| Compound | Symmetry | System | Method | Remark | Result | measured |
|---|---|---|---|---|---|---|
| ScSr2VO6 | P4/mmm | at 2 GPa | GGA-PBE | - | volume per atom 12.6 Å³ per atom | - |
| cinnabar-type HgSe | P3221 | - | HSE | - | theoretical energy gap 1.23 eV | HgSe (F-43m): band gap 0.0 eV (zero-gap material) |
| C | Fd-3m | -1% biaxial strain in the (001) plane | r²SCAN | - | lowest zone-centre optic mode frequency (negative when imaginary) 1340 1/cm | - |
| MgZnGa4O8 | F-43m | biaxially strained by +2.4% in the (110) plane | HSE06@PBE | - | theoretical direct band gap 3.978 eV | unstrained MgZnGa4O8 (alloy, Fd-3m): band gap 4.75 eV (optical absorption) |
| BaMnSb2 | I4/mmm | - | GGA-PBEsol | - | volume per atom 30.3 Å³ per atom | volume 31.22 Å³/atom (diffraction) |
| SnGe4SiN8 | Pm | -2.4% uniaxial strain along [100] | PBE+D3(BJ) | - | effective mass of electrons 0.27 m_e | - |
| SrSnO2 | P4mm | - | PBE0@PBE | - | theoretical energy gap 2.00 eV | - |
| Bi2Os2O7 | Fd-3m | biaxially strained by -0.75% in the (001) plane | r²SCAN | - | volume per atom 12.6 Å³ per atom | - |
| Si5GeN8 | Cc | - | r²SCAN | - | hole eff. mass (directional harmonic avg.) 1.412 m_e | - |
| scandium oxysulfide | P63/mmc | +0.5% axial strain in the [1-100] direction | GGA-PBEsol | without LO-TO splitting | maximum zone-center phonon frequency (no LO-TO splitting) 606 1/cm | - |
| NiAgCu2 | P21/m | ε_biax = -3% in the (010) plane, all other strains zero | GGA-PBEsol | - | density of states within about 0.2 eV of the Fermi energy 0.457 states/eV per atom; total energy per atom referenced to zero strain 28.82 meV per atom; half-trace of the in-plane stress tensor (compression negative) -13.08 GPa | - |
| MoCoSi | F-43m | - | GGA-PBE | without LO-TO splitting | maximum zone-center phonon frequency (no LO-TO splitting) 318 1/cm | - |
| Cs4RuPtF12 | P-3m1 | - | HSE06+D3(BJ) | - | maximum spin magnetic moment on a single atom 1.241 μ_B | - |
| Na3In | I4/mmm | P = 4 GPa | PET-OMat-S (machine-learned potential) | - | volume per atom 24.5 Å³ per atom | - |
| 2H-WTe2 | P63/mmc | - | rVV10 | - | volume per atom 26.6 Å³ per atom | - |
| HfTi3O8 | C2/m | +3% biaxial strain in the (100) plane | PET-OMAD-S (machine-learned potential) | - | volume per atom 11.1 Å³ per atom | - |
| MgI2 | R-3m | - | GW (G₀W₀@PBEsol) | - | theoretical energy gap 4.81 eV | - |
| aluminum arsenide | - | ε_biax = -4.5% in the (110) plane, all other strains zero | GGA-PBEsol | - | static k value 10.9 | unstrained AlAs (F-43m): static permittivity 10.06 (300 K, derived from the measured refractive index) |
| NbSiC2 | P3m1 | - | PET-MAD-S 1.6 (machine-learned potential) | - | volume per atom 12.3 Å³ per atom | - |
| lithium nitride hydride | I41/a | - | GGA-PBE | - | volume per atom 9.6 Å³ per atom | volume 9.79 Å³/atom (293 K, diffraction) |
| Al3InN4 | Pm-3m | -2% axial strain in the [110] direction | PET-OMat-S (machine-learned potential) | - | volume per atom 9.7 Å³ per atom | - |
| Rb2KInF6 | Fm-3m | biaxially strained by +2.4% in the (001) plane | GGA-PBEsol | - | hole eff. mass (directional harmonic avg.) 2.221 m_e; total energy per atom referenced to zero strain 4.448 meV per atom; half-trace of the in-plane stress tensor (compression negative) 1.823 GPa | - |
| ScInAl2N4 | Pm | - | GGA-PBEsol | - | theoretical energy gap 2.06 eV | - |
| GdBi | Fm-3m | +0.8% biaxial strain in the (111) plane | DFT-LDA | - | net magnetic moment μ 3.52 μ_B/atom | - |